Computed values

AgAl<sub>3</sub> in P4/nmm, (100) face, 8.6 Å slab by DFT (PBEsol) => work function φ 4.13 eV
MoNiSi in Pnma, (100) face, 8.9 Å slab by DFT (LDA) => DOS within ~0.2 eV of E<sub>F</sub> 0.614 states/eV per atom
barium pyrovanadate in C2/m, (110) face, 6.2 Å slab by vdW-DF3-opt2 => ionization potential 5.66 eV
VRhNiZn in P4mm, (110) face, 7.7 Å slab by hybrid DFT (HSE06) => calculated bandgap 0.00 eV
La<sub>5</sub>In<sub>2</sub>As in I4/mcm, Ge<sub>As</sub> defect, site fraction 1/4 by optPBE-vdW => DOS within ~0.4 eV of E<sub>F</sub> 1.017 states/eV per atom
Cs2MoOCl5 in I4mm, (100) surface, 10.7 Å film by r2SCAN+D3(BJ) => ionization potential 5.84 eV
La<sub>3</sub>SnO<sub>3</sub> in P-1, S<sub>O</sub> defect (site 3 of 3), site fraction 1/12 by DFT (r2SCAN) (remark: doubtful) => DOS within ~0.4 eV of E<sub>F</sub> 0.213 states/eV per atom
Cu<sub>2</sub>SnCl<sub>6</sub>, ultrathin sheet by DFT (LDA) => CBM depth below vacuum 5.50 eV
FeIr4Rh3 in C2/m, (010) surface, 4.0 Å film by optB88-vdW => work function φ 4.54 eV
MoPt in P4/mmm, (101) face, 9.0 Å slab by DFT (PBEsol) => work function φ 5.12 eV
Zr<sub>8</sub>C<sub>4</sub>O<sub>3</sub> in C2/m, Ge<sub>C</sub> defect (site 3 of 3), site fraction 1/8 by DFT (r2SCAN) => a-axis length 9.412 Å, unit-cell parameter b 9.482 Å, c-axis length 6.653 Å, mean distance between the dopant and its 6 nearest neighbours 2.518 Å, relative change in mean atomic volume 4.444 %
Hf<sub>6</sub>NO in R-3, (11-20) face, 11.0 Å slab by DFT (PBEsol) => DOS within ~0.2 eV of E<sub>F</sub> 0.768 states/eV per atom
Y<sub>3</sub>AlN in Cmcm, (110) face, 10.2 Å slab by hybrid DFT (HSE06) => DOS within ~0.4 eV of E<sub>F</sub> 0.522 states/eV per atom
barium zincate in Pnma, (100) face, 6.0 Å slab by DFT (r2SCAN) => calculated minimum direct band gap 2.211 eV
CrNi<sub>6</sub>Sb in P4/mmm, H<sub>i</sub><sup>0</sup> defect, 32-atom supercell by DFT (r2SCAN) => largest displacement magnitude among host-lattice atoms 0.027 Å
Fe<sub>2</sub>CoGe in F-43m, (110) face, 8.0 Å slab by DFT (PBEsol) => work function φ 4.83 eV
Ni<sub>5</sub>AgIn<sub>9</sub> in P31m, Vac<sub>In</sub><sup>0</sup> defect (next to 1 Ag, 6 In and 5 Ni), 30-atom supercell by WC => DOS within ~0.4 eV of E<sub>F</sub> 0.370 states/eV per atom
KScSe<sub>2</sub> in P-3m1, (10-10) face, 13.6 Å slab by LAK => ionization potential 5.28 eV
Ru<sub>4</sub>Rh<sub>5</sub> in I4/mmm by PET-OMAD-S (machine-learned potential) (remark: without LO-TO splitting) => ω<sub>max</sub>(Γ) 258 1/cm
Ta<sub>4</sub>CN<sub>3</sub> in P-6m2, (11-20) face, 4.4 Å slab by hybrid DFT (HSE06) => work function φ 4.15 eV
MgLa<sub>2</sub>SiO<sub>6</sub> in I4/m, (100) face, 10.7 Å slab by DFT (r2SCAN) => ionization potential 6.22 eV
tetragonal CeAu4ZnGa in I-4m2 by DFT (PBEsol) (remark: doubtful) => DOS within ~0.4 eV of E<sub>F</sub> 1.487 states/eV per atom
BaMgGe in P2<sub>1</sub>3 by SevenNet-l3i5 (machine-learned potential) => mean atomic volume 34.7 Å3/atom [observed: BaMgGe (P4/nmm): volume 28.42 Å³/atom (diffraction)]
Pb<sub>3</sub>Ti<sub>2</sub>SnO<sub>9</sub> in Cm by AM05 (remark: doubtful) => effective mass of electrons 1.39 m_0
CsGaH<sub>4</sub> in Pnma, (100) face, 9.9 Å slab by hybrid DFT (HSE06) (remark: doubtful: the cells may differ in a second way, such as a distortion that only some of them made, so their differences needn't come from the stated change) => calculated bandgap 5.79 eV
TaNb2WSe8 in Pmm2, neutral Nb vacancy (site 1 of 2), 48-atom cell, from the pure elements by HSE06+D3(BJ) (remark: doubtful: it includes the strain energy of another functional's geometry) => formation energy 4.99 eV
Ti<sub>3</sub>AuC in Pm-3m, Au<sub>i</sub><sup>0</sup> defect, relative to the pure elements, supercell of 40 atoms by OFR2 (remark: doubtful: it includes the strain energy of another functional's geometry) => formation energy 2.84 eV
Sn<sub>2</sub>Si<sub>3</sub>C<sub>2</sub>Ge<sub>3</sub> in I-4m2, (100) face, 3.7 Å slab by DFT (PBEsol) (remark: doubtful) => DOS within ~0.2 eV of E<sub>F</sub> 0.348 states/eV per atom
VWMoRu in F-43m, Mo<sub>W</sub><sup>0</sup> defect, relative to the pure elements, supercell of 32 atoms by mBEEF (remark: doubtful: it includes the strain energy of another functional's geometry) => formation energy 0.10 eV
Chevrel-phase SrMo<sub>6</sub>Se<sub>8</sub>, P<sub>Se</sub> defect (3-fold site), site fraction 1/16 by HSE12s => DOS within ~0.4 eV of E<sub>F</sub> 0.293 states/eV per atom
spinel Sc<sub>2</sub>ZnO<sub>4</sub>, S<sub>O</sub> defect, dopant: S, 12.5% by DFT (r2SCAN) => calculated largest spacing between adjacent energy levels near the Fermi level 2.594 eV, calculated E<sub>gap</sub> (HOMO-LUMO) 2.594 eV
BaAu2 in I41/amd, (100) surface, 8.9 Å film by DFT (PBEsol) => DOS within ~0.2 eV of E<sub>F</sub> 0.459 states/eV per atom